At the r2SCAN+rVV10 level, triclinic CsSnH3F4 (P-1) (treated as non-magnetic) shows an average volume per atom of 15 Å³ per atom.

According to r²SCAN, monoclinic MgS2C2N2 (C2/m) has an average volume per atom of 18 Å³ per atom.

At the r2SCAN+rVV10 level, orthorhombic LaIBr2 (Cmcm) shows an average volume per atom of 32 Å³ per atom.

At the r²SCAN level, trigonal Ba3ZnNb2O9 (barium zinc niobium oxide) (P-3m1) shows an average volume per atom of 14 Å³ per atom.

According to r2SCAN+D4, monoclinic AgAuCl4 (silver gold chloride) (C2/c) has an average volume per atom of 24 Å³ per atom. In experiments on it, the volume is 24.88 Å³/atom (diffraction).

At the r²SCAN level, cubic LaRh3C (lanthanum rhodium carbide) (Pm-3m) shows an average volume per atom of 15 Å³ per atom.

According to GGA-PBE, Ru3Rh3Sn2B (P-62m) has an average volume per atom of 15 Å³ per atom.

According to r²SCAN, orthorhombic ThVN3 (thorium vanadium nitride) (Ima2) has an average volume per atom of 12 Å³ per atom.

At the r²SCAN level, monoclinic Ti5O11H2 (C2) shows an average volume per atom of 10 Å³ per atom.

According to r2SCAN+rVV10, orthorhombic K2PtS2 (potassium platinum sulfide) (Immm) has an average volume per atom of 24 Å³ per atom. In experiments on it, the volume is 23.82 Å³/atom (diffraction).

At the r²SCAN level, hexagonal LiMo3Se3 (lithium molybdenum selenide) (P63/m) shows an average volume per atom of 22 Å³ per atom.

According to r²SCAN, Ba3Au (P-3m1) has an average volume per atom of 55 Å³ per atom.

At the r2SCAN+rVV10 level, NaSnTeI (Pmm2) shows an average volume per atom of 33 Å³ per atom.

At the r2SCAN+rVV10 level, orthorhombic HfS2 (hafnium sulfide) (Pnma) shows an average volume per atom of 22 Å³ per atom.

At the r2SCAN+rVV10 level, hexagonal ScRu3Si2 (scandium ruthenium silicide) (P6/mmm) shows an average volume per atom of 15 Å³ per atom.

According to r2SCAN+rVV10, tetragonal CuSe (copper selenide) (P4/nmm) has an average volume per atom of 19 Å³ per atom. In experiments on CuSe (P63/mmc), the volume is 19.31 Å³/atom (diffraction).

At the r²SCAN level, monoclinic Ca2C3 (calcium carbide) (C2/m) shows an average volume per atom of 15 Å³ per atom.

At the HSE level, rhombohedral AgBiTi2O6 (silver bismuth titanium oxide) (R3) shows an average volume per atom of 12 Å³ per atom.

At the r²SCAN level, CuRhO2 (P63/mmc) shows an average volume per atom of 12 Å³ per atom. In experiments on CuRhO2 (R-3m), the volume is 11.71 Å³/atom (diffraction).

According to r²SCAN, tetragonal MoSiP (P4/nmm) has an average volume per atom of 14 Å³ per atom.

At the r²SCAN level, monoclinic In2K2SiS4 (P21) shows an average volume per atom of 29 Å³ per atom.

At the r²SCAN level, Ac2BiI (R-3m) shows an average volume per atom of 40 Å³ per atom.

According to r2SCAN+U, rhombohedral Tl3Mn5O14 (thallium manganese oxide) (R-3m) has an average volume per atom of 11 Å³ per atom.

According to r²SCAN, KFeSeS (C2/m) has an average volume per atom of 27 Å³ per atom.